W2C [P-31m], -1.5% biaxial strain in the (0001) plane; WC; density of states within about 0.2 eV of the Fermi energy 0.593 states/eV per atom
Cu₃Ni₃Sn₂ [Pmm2, No. 25]; GGA-PBEsol; density of states within about 0.2 eV of the Fermi energy 0.510 states/eV per atom
TiMo3C4 [C2/m]; WC; density of states within about 0.2 eV of the Fermi energy 0.439 states/eV per atom
Co₄HfSi₄Zr [C2/m, No. 12], -2.4% biaxial (001) strain at constant perpendicular cell length; GGA-PBE; density of states within about 0.2 eV of the Fermi energy 0.520 states/eV per atom; ΔE vs. the undeformed cell 22.57 meV atom⁻¹; average in-plane stress (tensile positive) -12.20 GPa
L12 Mg3In [Pm-3m]; WC; density of states within about 0.2 eV of the Fermi energy 0.400 states/eV per atom; average v_F 10.48 10⁵ m/s
T-phase bismuth ferrite; rev-vdW-DF2 (remark: not the ground state); density of states within about 0.2 eV of the Fermi energy 0.317 states/eV per atom; spin polarization near E_F -30.69 %; maximum spin magnetic moment on a single atom 3.747 μ_B [expt.: BiFeO3 (rhombohedrally distorted perovskite, R3c): ordered moment 4.11 μB (single crystal, for Fe)]
Hf3AuZn2 [P-3m1], +3% uniaxial strain along [0001]; LDA; density of states within about 0.2 eV of the Fermi energy 0.897 states/eV per atom
AlMnRuTa [F-43m, No. 216]; GGA-PBE; density of states within about 0.2 eV of the Fermi energy 0.811 states/eV per atom; average v_F 2.335 10⁵ m/s; spin polarization near E_F -78.81 %; maximum spin magnetic moment on a single atom 0.847 μ_B
ZrTaTe4 [P-3m1]; r2SCAN+rVV10; density of states within about 0.2 eV of the Fermi energy 0.519 states/eV per atom
Cu₃Ni₂ [C2/m, No. 12], +1.5% biaxial (100) strain at constant perpendicular cell length; GGA-PBE (remark: doubtful); density of states within about 0.2 eV of the Fermi energy 0.798 states/eV per atom
L10 titanium aluminide; GGA-PBE; density of states within about 0.2 eV of the Fermi energy 0.907 states/eV per atom; average v_F 3.696 10⁵ m/s; arithmetic mean of the Voigt and Reuss shear moduli 69.28 GPa; Young's modulus E in the Hill approximation 173.1 GPa; single-crystal elastic constant C11 196.9 GPa; single-crystal elastic constant C12 64.62 GPa [expt.: TiAl (γ, P4/mmm): shear modulus 70.1 GPa, Young's modulus 175 GPa]
HfS₆SnTa [P3m1, No. 156], pressurized to 2 GPa; LDA; density of states within about 0.2 eV of the Fermi energy 0.252 states/eV per atom
MgFeO2 [R-3m]; GGA-PBEsol; density of states within about 0.2 eV of the Fermi energy 0.428 states/eV per atom; average v_F 2.056 10⁵ m/s; spin polarization near E_F -100 %; maximum spin magnetic moment on a single atom 3.579 μ_B
Al₂CoCu [P-6m2, No. 187]; GGA-PBE; density of states within about 0.2 eV of the Fermi energy 0.479 states/eV per atom; spin polarization near E_F -8.17 %; maximum spin magnetic moment on a single atom 0.776 μ_B; direction-averaged ω_p 5.314 eV; bare in-plane plasma frequency ω_p,ab 4.420 eV; free-carrier plasma energy in the c direction 6.755 eV
In₄NPSb₂ [R3m, No. 160], pressurized to 1 GPa; optB88-vdW; density of states within about 0.2 eV of the Fermi energy 0.175 states/eV per atom
Al₂PtTi [Pmc2₁, No. 26]; LDA; density of states within about 0.2 eV of the Fermi energy 0.757 states/eV per atom
ordered W₀.₂₅Mo₀.₇₅ [P4/mmm, No. 123], +1.5% biaxial strain parallel to (001); revTPSS; density of states within about 0.2 eV of the Fermi energy 0.547 states/eV per atom; average v_F 4.860 10⁵ m/s
Hf₃Sn [Fm-3m, No. 225]; GGA-PBE; density of states within about 0.2 eV of the Fermi energy 1.621 states/eV per atom; average v_F 2.094 10⁵ m/s
Cd₄SeSnTe₄ [R3m, No. 160], lattice parameters set to SnPb₄SeTe₄ values; GGA-PBEsol; density of states within about 0.2 eV of the Fermi energy 0.177 states/eV per atom
B1 lanthanum monosulfide, pressurized to 1.5 GPa; AM05; density of states within about 0.2 eV of the Fermi energy 0.542 states/eV per atom; average v_F 7.246 10⁵ m/s
Cu2InSb [P4/mmm]; GGA-PBEsol (remark: doubtful); density of states within about 0.2 eV of the Fermi energy 0.371 states/eV per atom
MgCuP [P-62m]; GGA-PBEsol; density of states within about 0.2 eV of the Fermi energy 0.035 states/eV per atom
α-zirconium monosilicide, lattice parameters set to ZrGe values; WC; density of states within about 0.2 eV of the Fermi energy 0.260 states/eV per atom
HfCoIr2Si4 [Pm], +3% biaxial strain in the (001) plane; GGA-PBE; density of states within about 0.2 eV of the Fermi energy 0.336 states/eV per atom